Calculated properties

Calculations on (NH$_{4}$)$_{2}$Fe$_{3}$(P$_{2}$O$_{7}$)$_{2}$·2H$_{2}$O [P2$_{1}$/c] with r²SCAN+U+rVV10 yield a volume of 9.4 Å³/atom. Measurements on (NH4)2Fe3(P2O7)2·2H2O (P21/c) find a volume of 9.66 Å³/atom (173 K, diffraction). Calculations on BaHgGeS$_{4}$ [Ama2] with r²SCAN+rVV10 yield a hole mass (along b) of 0.48 m_e, a hole mass (along c) of 1.2 m_e and a hole mass (along a) of 4.1 m_e. Calculations on Ba5WN5 [C2/m] with r²SCAN+rVV10 yield a hole mass (at 4° from a) of 0.94 m_e, a hole mass (along b) of 2.1 m_e and a hole mass (at 4° from the normal to the ab plane) of 8.9 m_e. Calculations on Nb$_{2}$V$_{4}$Ga$_{3}$C$_{3}$ [C2/c] with r²SCAN yield a states at the Fermi level per eV per atom of its element (Nb 4d) of 0.66, a states at the Fermi level per eV per atom of its element (V 3d) of 1.12, a states at the Fermi level per eV per atom of its element (Ga 4s) of 0.010, a states at the Fermi level per eV per atom of its element (Ga 4p) of 0.15 and a states at the Fermi level per eV per atom of its element (C 2p) of 0.055. Calculations on TlMnSe2 [R-3m] with r²SCAN yield a permittivity at 633 nm (ε1) of 3.4 and a permittivity at 633 nm (ε2) of 7.5. With r²SCAN+rVV10, we obtain for TlGeSbO$_{4}$ [P2$_{1}$/m] a hole density of states mass of 5.6 m_e, an effective density of valence states at 300 K of 3.3e+20 per cm³ and a distance to the next valence band of 0.00 eV. With r²SCAN+rVV10, we obtain for C$_{7}$H$_{7}$ClO$_{4}$ [P$\bar{1}$] an electrons per atom (filled shells, C 2p) of 2.5, a band centre from the valence band top (filled shells, C 2p) of -5.23 eV, an electrons per atom (filled shells, H 1s) of 0.5, a band centre from the valence band top (filled shells, H 1s) of -6.91 eV, an electrons per atom (filled shells, O 2p) of 4.7 and a band centre from the valence band top (filled shells, O 2p) of -4.81 eV. With r²SCAN, we obtain for Sr$_{5}$V$_{2}$N$_{6}$ [C2/c] a mean Bader charge (Sr) of 1.44 e, a mean Bader charge (V) of 1.66 e and a mean Bader charge (N) of -1.75 e.